According to hybrid DFT (HSE06), cubic BaF2 (Fm-3m) (on the r2SCAN structure) (remark: on the structure from r²SCAN) has a clamped-ion dielectric permittivity ε(∞) of 2.20. As measured, it has an electronic permittivity of 2.15.

According to r2SCAN+D4, scheelite-type BaWO4 (I41/a) has a B<sub>0</sub> of 66 GPa. Measurements on BaWO4 (I41/a) find a bulk modulus of 52 GPa (scheelite, 300 K, powder x-ray diffraction under pressure).

At the r2SCAN-L level, calcium fluoride (CaF<sub>2</sub>) (Fm-3m) shows a length of lattice vector a of 5.435 Å. Experiment gives CaF2 (Fm-3m) a = 5.45 Å.

According to HSE06+D3, Ca<sub>5</sub>P<sub>3</sub>O<sub>12</sub>F (P6<sub>3</sub>/m) has a calculated bandgap energy of 7.64 eV.

According to r2SCANh, Ti2InC (P63/mmc) has an elastic stiffness c33 of 278 GPa, an elastic stiffness c44 of 97.3 GPa and an elastic stiffness c66 of 123 GPa.

At the rVV10 level, L21 InMnNi<sub>2</sub> shows a length of lattice vector a of 6.081 Å. Measurements on it find a = 6.068 Å (diffraction).

According to r2SCAN+rVV10, Reuss's bound, as under hydrostatic pressure, Li<sub>2</sub>B<sub>4</sub>O<sub>7</sub> (I4<sub>1</sub>cd) has a B<sub>0</sub> of 42 GPa.

According to PBE0, the Ce-Pt compound CePt (Cmcm) has a magnetization M of 0.60 Bohr magnetons per atom.

At the DFT (r2SCAN) level, KV4O10 (Cmcm) shows a ΔH<sub>f</sub> of -2.55 eV atom⁻¹.

According to revPBE+D3, defect stannite In<sub>2</sub>HgTe<sub>4</sub> has a low-frequency dielectric constant of 16.8. Experiment gives In2HgTe4 (I-42m) a static permittivity of 11.06 (defect stannite, single crystal, in the basal plane, 300 K, infrared reflectivity).

At the r2SCAN+rVV10 level, tetragonal WSi<sub>2</sub> shows an elastic stiffness c33 of 594 GPa, an elastic stiffness c44 of 224 GPa and an elastic stiffness c66 of 222 GPa. Experimentally, WSi2 (I4/mmm) has a C33 of 552.3 GPa, a C44 of 211.6 GPa and a C66 of 217.5 GPa.

According to MS2, beta-FeSe (P4/nmm) has a spin magnetic moment of Fe of 2.83 Bohr magnetons.